Calculated properties

[PBEsol] Sc3AlO6 [R3] (remark: doubtful: it includes the strain energy of another functional's geometry): formation energy per atom = -3.43 eV/atom
[PBE] NaLiNbO2 [P3m1, trigonal], at 2.5 GPa: calculated band-gap energy = 0.00 eV
[PBEsol] CdAl [R-3m]: V/N = 19.0 A^3/atom
[r2SCAN] Ni2Sb3O7 [Cmc2_1, orthorhombic]: magnetic moment per atom = 0.00 μB per atom
[LDA] Li3In2CoO6 [C2/m] (remark: doubtful): mh* (harmonic average over directions) = 4.891 mₑ
[PBE] TaNbSe8 [P422, tetragonal], +2.4% biaxial strain in the (001) plane, other dimensions held: average nearest-neighbor distance = 2.647 Å, d_min(Se–first shell) = 2.634 Å, d_max from Se to its first coordination shell = 2.705 Å
[GLLB-SC] PtH4 [I4_1md, tetragonal]: calculated band-gap energy = 3.25 eV
[r2SCAN] GaGe [I-4m2, tetragonal], on the lattice of SnGe: density of electronic states g(E) within roughly 0.2 eV on either side of the Fermi level = 0.552 states/eV per atom
[PET-MAD-S 1.6 (machine-learned potential)] ZnGeN2 [R3m, rhombohedral]: Voigt–Reuss–Hill shear modulus = 88.72 GPa, Hill Young's modulus EH = 224.6 GPa, C11 = 304.5 GPa, C12 = 107.5 GPa, C13 = 71.06 GPa, C33 = 330.5 GPa
[GW (G₀W₀@PBE)] Hf2ZrTiO8 [P-42m, tetragonal]: calculated Eg^dir = 5.289 eV
[PBEsol] HfZrO4 [I-4m2, tetragonal]: calculated Eg^dir = 4.252 eV
[PBE] Ce2RuAlO6 [I4/m, tetragonal]: V/N = 11.5 A^3/atom
[PBEsol] AlInN2 [P4/mmm, tetragonal], on the lattice of ScInN2: Voigt–Reuss–Hill shear modulus = 92.69 GPa, Hill Young's modulus EH = 223.6 GPa, C11 = 304.5 GPa, C12 = -9.83 GPa, C13 = 95.19 GPa
[AM05] antifluorite Mg2Pb, on the lattice of Mg2Sn (remark: doubtful): density of electronic states g(E) within roughly 0.2 eV on either side of the Fermi level = 0.069 states/eV per atom
[SevenNet-l3i5 (machine-learned potential)] CdSbSnBr [Pmmn, orthorhombic], -1.5% uniaxial strain along [010]: strain energy per atom = 0.494 meV per atom, axial stress under uniaxial loading (tensile positive) = -0.351 GPa
[MEAM (force field)] Ir [Im-3m]: V/N = 14.9 A^3/atom; vs measured: Ir (Fm-3m): volume = 14.15 Å³/atom (diffraction)